DFT results

Q: What does PET-OMAD-S (machine-learned potential) give for In5B3As5Sb3 (No. 160)?
A: The average volume per atom is 24 Å³ per atom.

Q: What does r²SCAN give for hcp Cd (4.5 GPa)?
A: The D(E) averaged from about 0.2 eV below to about 0.2 eV above EF is 0.230 states/eV per atom.

Task: estimate the r²SCAN result for Zr2AuGa3 (No. 166) (biaxially strained by -1.2% in the (11-20) plane).
Answer: lattice constant a 5.260 Å, lattice parameter c 12.76 Å, crystal density 9.494 g/cc, average nearest-neighbor distance 2.765 Å, minimum first-shell distance around Zr 3.065 Å and longest Zr–X distance (X = first-shell neighbor) 3.261 Å

Task: estimate the r²SCAN result for Ba2MnZnO2SeS (No. 156) (treated as non-magnetic).
Answer: average volume per atom 21 Å³ per atom

Task: estimate the GGA-PBEsol result for KHS (No. 26).
Answer: electron band mass 0.50 m_e

Task: estimate the r²SCAN result for CsYHgSe3 (No. 63).
Answer: calculated energy gap 1.8 eV
Experimentally, it has a band gap of 2.54 eV (single crystal, (001) face, single-crystal optical absorption).

Task: estimate the PBEsol+D3(BJ) result for BaPb2GaO4F (I4/mcm) (remark: doubtful: it includes the strain energy of another functional's geometry).
Answer: formation energy from the elements -2.1 eV per atom

Q: What does MS0 give for NaAlSiS4 (No. 82)?
A: The formation energy from the elements is -1.1 eV per atom.

Task: estimate the r²SCAN+SOC result for V7Sn (No. 139).
Answer: D(E) averaged from about 0.2 eV below to about 0.2 eV above EF 1.161 states/eV per atom

Q: What does r²SCAN give for Hf2PtNiSi2 (R3m)?
A: The bulk modulus B0 is 170 GPa.

Q: What does PBEsol+DMFT give for CaTiSe3 (No. 221)?
A: The largest long-lived d-shell local moment in the paramagnetic state is 0.077 Bohr magnetons, the instantaneous d-shell moment (maximum over sites) is 1.494 Bohr magnetons and the effective mass enhancement is 1.053.

Q: What does PET-MAD-S 1.6 (machine-learned potential) give for Nb4Au3 (No. 191)?
A: The bulk modulus B0 is 192 GPa.

Q: What does HSE06 give for LaF3 (No. 194)?
A: The crystal density is 5.900 g/cc, the average nearest-neighbor distance is 2.411 Å, the lattice constant a is 4.163 Å, the lattice parameter c is 7.348 Å and the mean bond length between the La site and its 11 nearest neighbours is 2.574 Å.
In experiments on it, a = 4.148, c = 7.354 Å (tysonite, hexagonal). In experiments on LaF3 (P-3c1), the density is 5.99 g/cm³.

Q: What does GGA-PBEsol give for LaAg5Se4 (C2/m) (-0.8% biaxial strain in the (100) plane)?
A: The average volume per atom is 23 Å³ per atom.

Q: What does HSE06 give for LaRuSn (P4/nmm) (remark: without LO-TO splitting)?
A: The highest Γ-point phonon frequency is 209 cm⁻¹.

Q: What does HSE06 give for NbMoAs4 (No. 10) (applied [010]–[001] shear of +2.25%)?
A: The D(E) averaged from about 0.4 eV below to about 0.4 eV above EF is 0.236 states/eV per atom, the energy difference ΔE with respect to the unstrained lattice is 3.311 meV per atom and the shearing stress is 2.772 GPa.